Computed values

formula; symmetry; case; theory; remark; result; expt.
TiMoTaSe6; P3m1; -; rVV10; -; "electronic density of states near the Fermi level (within about 0.2 eV) 0.500 states/eV per atom; Hill shear modulus 26.73 GPa; polycrystalline Young's modulus (Hill) 66.51 GPa; elastic stiffness coefficient c11 120.1 GPa; elastic stiffness coefficient c12 23.15 GPa; elastic stiffness coefficient c13 21.00 GPa"; -
Rh2CoAl4; P4/mmm; -; PBEsol; -; "electronic density of states near the Fermi level (within about 0.2 eV) 0.477 states/eV per atom; Hill shear modulus 69.61 GPa; polycrystalline Young's modulus (Hill) 183.4 GPa; elastic stiffness coefficient c11 286.1 GPa; elastic stiffness coefficient c12 87.59 GPa; elastic stiffness coefficient c13 124.0 GPa"; -
cubic Ba2PtNiSe6; Fm-3m; -; r2SCAN-L; -; electronic density of states near the Fermi level (within about 0.2 eV) 0.980 states/eV per atom; -
FeCo2Ni; P4/mmm; on the lattice of WCo2Ni; PBEsol; -; "electronic density of states near the Fermi level (within about 0.2 eV) 0.988 states/eV per atom; Fermi velocity averaged over the Fermi surface 3.154 10⁵ m/s; spin polarization near the Fermi level -65.15 %; Hill shear modulus 78.31 GPa; polycrystalline Young's modulus (Hill) 202.4 GPa; elastic stiffness coefficient c11 225.8 GPa"; -
monoclinic WSb4; C2/c; -; PBEsol; -; "electronic density of states near the Fermi level (within about 0.2 eV) 0.399 states/eV per atom; Hill shear modulus 28.07 GPa; polycrystalline Young's modulus (Hill) 74.80 GPa; Poisson's ratio from the Hill-averaged bulk and shear moduli 0.333; longitudinal wave speed cL in a polycrystal 3.629 km s⁻¹; polycrystalline transverse sound velocity 1.817 km s⁻¹"; -
Zr2Nb2Si3; C2/m; -; PBEsol; -; "electronic density of states near the Fermi level (within about 0.2 eV) 0.446 states/eV per atom; Hill shear modulus 69.27 GPa; polycrystalline Young's modulus (Hill) 179.1 GPa; Poisson's ratio from the Hill-averaged bulk and shear moduli 0.293; longitudinal wave speed cL in a polycrystal 6.227 km s⁻¹; polycrystalline transverse sound velocity 3.371 km s⁻¹"; -
trigonal NbRe2Se2Te4; P3m1; -; r2SCAN+rVV10; -; "electronic density of states near the Fermi level (within about 0.2 eV) 0.525 states/eV per atom; spin polarization near the Fermi level 17.84 %; maximum site-projected spin moment 0.891 Bohr magnetons"; -
orthorhombic Ta2RuPt; Cmmm; -; r2SCAN-L; -; electronic density of states near the Fermi level (within about 0.2 eV) 0.537 states/eV per atom; -
monoclinic Zr2CoPdSi2; C2/m; -; HSE06; -; "electronic density of states near the Fermi level (within about 0.2 eV) 0.355 states/eV per atom; Hill shear modulus 111.7 GPa; polycrystalline Young's modulus (Hill) 277.9 GPa; Poisson's ratio from the Hill-averaged bulk and shear moduli 0.244; longitudinal wave speed cL in a polycrystal 6.748 km s⁻¹; polycrystalline transverse sound velocity 3.925 km s⁻¹"; -
tetragonal MnCuNi2Al4; P4/mmm; -; AM05; -; "electronic density of states near the Fermi level (within about 0.2 eV) 0.429 states/eV per atom; spin polarization near the Fermi level -7.16 %; maximum site-projected spin moment 2.261 Bohr magnetons"; -
cubic AsSb; Fm-3m; -; r2SCAN+D3(BJ); doubtful: the k-mesh, or the interpolation on it, may be too coarse; "electronic density of states near the Fermi level (within about 0.2 eV) 0.295 states/eV per atom; Fermi velocity averaged over the Fermi surface 7.664 10⁵ m/s"; -
tetragonal NiPt6In; P4/mmm; +2% biaxial strain in the (100) plane; LDA; -; electronic density of states near the Fermi level (within about 0.2 eV) 1.293 states/eV per atom; -
tetragonal SbAlPAs; I4_1md; -; r2SCAN; -; electronic density of states near the Fermi level (within about 0.2 eV) 0.307 states/eV per atom; -
hexagonal Y6CoBiSb; P-6; +2% biaxial strain in the (10-10) plane; r2SCAN; doubtful: the average over energy may be far from the value at the Fermi level itself, and can even change the other way; electronic density of states near the Fermi level (within about 0.2 eV) 1.213 states/eV per atom; -
Sc2FeAl4Ge2; I4/mmm; -; HSE06; -; electronic density of states near the Fermi level (within about 0.2 eV) 0.336 states/eV per atom; -
tetragonal dinickel phosphide (Ni2P); I4/mcm; on the lattice of Ni2B; r2SCAN; -; electronic density of states near the Fermi level (within about 0.2 eV) 0.256 states/eV per atom; -
hexagonal titanium monoxide (TiO); P-62m; -; LAK; -; electronic density of states near the Fermi level (within about 0.2 eV) 0.088 states/eV per atom; -
YRu2GeC; Cmcm; -; r2SCAN; -; electronic density of states near the Fermi level (within about 0.2 eV) 0.481 states/eV per atom; -
Nb2WMo; Fm-3m; -; r2SCAN; -; "electronic density of states near the Fermi level (within about 0.2 eV) 0.577 states/eV per atom; Fermi velocity averaged over the Fermi surface 8.141 10⁵ m/s"; -
tetragonal CrCu2; I4/mmm; -; LDA; "not the ground state; doubtful"; "electronic density of states near the Fermi level (within about 0.2 eV) 0.815 states/eV per atom; Fermi velocity averaged over the Fermi surface 3.489 10⁵ m/s"; -
orthorhombic W2Ru5Ni; Amm2; -2% biaxial strain in the (001) plane; HSE06; -; electronic density of states near the Fermi level (within about 0.2 eV) 0.398 states/eV per atom; -
gupeiite (triiron silicide); -; -1.2% uniaxial strain along [001]; PBEsol; -; "electronic density of states near the Fermi level (within about 0.2 eV) 0.919 states/eV per atom; Fermi velocity averaged over the Fermi surface 2.040 10⁵ m/s; spin polarization near the Fermi level 15.68 %; maximum site-projected spin moment 2.476 Bohr magnetons; energy difference ΔE with respect to the unstrained lattice 0.933 meV atom⁻¹; uniaxial stress σ (positive in tension) -2.186 GPa"; unstrained Fe3Si (Fm-3m): ordered moment 1.2 μB (for Fe)
tetragonal Ni5In2Sn; I4/mmm; -; AM05; -; electronic density of states near the Fermi level (within about 0.2 eV) 0.648 states/eV per atom; -
ScPt5Sb; P4/mmm; +3.6% uniaxial strain along [100], other dimensions held; OFR2; -; "electronic density of states near the Fermi level (within about 0.2 eV) 0.178 states/eV per atom; energy difference ΔE with respect to the unstrained lattice 17.59 meV atom⁻¹; uniaxial stress σ (positive in tension) 8.873 GPa"; -